compound  symmetry  case  theory  remark  result  lab value
Sr₂GaN  Pnma  -  DFT (r2SCAN)  -  compression modulus 43 GPa  -
Mg7SiN6  Ibam  -  phonons at Γ and the response to a field (r²SCAN)  -  static dielectric constant εs (AMSET input) 12.9; polar phonon effective energy ħω_eff 75 meV  -
t-ZrO₂  -  -  hybrid DFT (HSE06)  -  theoretical smallest direct band-gap energy Eg,dir 5.84 eV; ρ_calc 6.11 g/cm3; energy relative to the most stable decomposition products 33 meV/atom  density 6.1 g/cm³ (tetragonal, theoretical density); ZrO2 (tetragonal, P42/nmc): smallest direct gap 5.87 eV (film, nanostructure, 5 nm layers in Al2O3 nanolaminate, Al2O3 absorption subtracted, optical transmission and reflection)
Sc₄NbN₅  I4/m  -  anisotropic Eliashberg theory in r²SCAN  -  Tc (anisotropic Eliashberg, r2SCAN) 8.9 K  -
Sm₃AlO₆  Cmc2₁  -  DFT (r2SCAN)  4f moments left out  magnetic moment 0.00 μ_B/atom  -
Fe3Ni4H  I4mm  -  DFT (r2SCAN)  -  ρ_calc 8.39 g/cm3; energy relative to the most stable decomposition products 31 meV/atom; atomisation energy per atom 4.43 eV/atom; density of states at the Fermi level 0.52 per eV per atom  -
Ba₂ZnGe₂O₇  P4̄2₁m  -  G0W0@r²SCAN  -  theoretical minimum direct G0W0 band gap without excitonic effects 6.13 eV  -
PaSc3Ru3  R3m  -  DFT (r2SCAN)  -  wavenumber of the lowest optical phonon at the Γ point 73 cm-1; frequency of the highest optical mode at q = 0 neglecting LO–TO splitting 242 cm-1  -
Sr₃Si₉B₃₆C  R3m  -  DFT (r2SCAN)  -  electronic part of the relative permittivity (εel) 8.72; wavenumber of the lowest optical phonon at the Γ point 138 cm-1; maximum phonon frequency ω_max at Γ (with NAC) 1026 cm-1; average frequency of the IR-active modes 217 cm-1  -
NaLiMgCl₄  Imma  -  hybrid DFT (HSE06)  -  theoretical Eg 6.45 eV  -
HfPd5  Cmmm  -  DFT (r2SCAN)  -  modulus of rigidity (G) 74 GPa; Young modulus 195 GPa  -
monoclinic Li2ZrO3  C2/c  -  DFT (r2SCAN)  -  ρ_calc 4.19 g/cm3; energy relative to the most stable decomposition products -18 meV/atom; atomisation energy per atom 5.85 eV/atom  density 4.15 g/cm³
SrPdIn₂  Cmcm  spin-orbit: if heavy  phonons alone in r²SCAN, at 300 K  -  resistivity due to electron-phonon scattering at room temperature 21.42 uOhm cm; electron λ_mfp (300 K, r2SCAN, any SOC correction applied) 9.2 nm  -
MgHg₂CdS₄  I4̄2m  -  r²SCAN+rVV10  -  enthalpy of formation -0.70 eV/atom  -
Ta2Mo2O11  R-3m  -  r²SCAN+D4  -  magnetic moment 0.00 μ_B/atom  -
YBiV₂O₈  I4̄m2  -  DFT (r2SCAN)  -  r2SCAN electronic dielectric constant 4.66  -
Hf3ZrN4  P63/mmc  -  G0W0@r²SCAN  -  excited-electron lifetime at 2 eV from one-shot GW 8.9 fs; inelastic mean free path (IMFP) of 2 eV electrons from G₀W₀ 5.3 nm; inelastic mean free path (IMFP) of 5 eV electrons from G₀W₀ 0.7 nm; G0W0 quasiparticle lifetime of holes 2 eV below the Fermi level 5.6 fs; inelastic scattering length of holes at 2 eV in the G0W0 approximation 4.21 nm  -
Y₂Mo₃Si₄  P2₁/c  (011) face  DFT (r2SCAN)  -  electron work function 3.44 eV  -
Zr2P  P-62m  (10-10) surface  DFT (r2SCAN)  -  surface energy per unit area 1.51 J m-2  -
LiInSnO₄  Imma  (110) face  DFT (r2SCAN)  -  E_vac − E_VBM 6.37 eV  -
LaIn3  Pm-3m  (211) surface  DFT (r2SCAN)  -  electron work function 3.58 eV  -
Rh13Pt3  Amm2  -  DFT (r2SCAN)  -  ratio of the second-largest to the largest principal plasma energy 0.99; solar absorptivity of a planar surface 16 %; T_vis (daylight, 10 nm thick film) 11 %; plasmonic figure of merit −ε′/ε″ at 532 nm 1.35; optical reflectivity at a wavelength of 532 nm 81 %; ΔR between polarizations at 532 nm 0 points  -
RbLiZn3O4  Cm  -  DFT (r2SCAN)  -  ρ_calc 5.16 g/cm3; energy relative to the most stable decomposition products 6 meV/atom; atomisation energy per atom 3.68 eV/atom  -
BaCaBi  P4/nmm  -  r²SCAN+rVV10  the magnetic order is undecided  largest atom-resolved magnetic moment 0.20 Bohr magnetons; μ_0M_s 0.10 T; absolute value of the spin polarization at EF 89 %; energetic preference for ferromagnetism over the lowest-lying alternative ordering 3 meV per magnetic atom  -
Cu₅Ag  P4/mmm  -  DFT (r2SCAN)  -  r2SCAN λ⟨ω²⟩ with spin-orbit correction where applied 50 meV²; α²F-weighted log-average phonon energy from r2SCAN, including any correction for SOC 15.2 meV  -
gamma-TiAl  P4/mmm  -  DFT (r2SCAN)  -  enthalpy of formation -0.44 eV/atom  formation enthalpy -72.7 kJ/mol
Bi₂InS₄  R3̄m  -  r²SCAN+rVV10  -  modulus of rigidity (G) 14 GPa; Young modulus 36 GPa  -
Nd2Pt4Al3  Cmce  -  DFT (r2SCAN)  -  enthalpy of formation -1.19 eV/atom  -
MgTe3O8  P42/m  -  DD-r²SCANH with spin-orbit coupling  -  offset of the lowest direct gap above the band gap computed with DD-r²SCANH 0.07 eV  -
ScTcSn4  I4/mcm  (001) surface  DFT (r2SCAN)  -  electron work function 3.10 eV  -
CN  Pnnm  -  DFT (r2SCAN)  -  average volume per atom 6.2 Å3/atom  -
double perovskite LiLa₂MoO₆  -  -  r²SCAN+U  -  modulus of rigidity (G) 52 GPa; Young modulus 133 GPa  -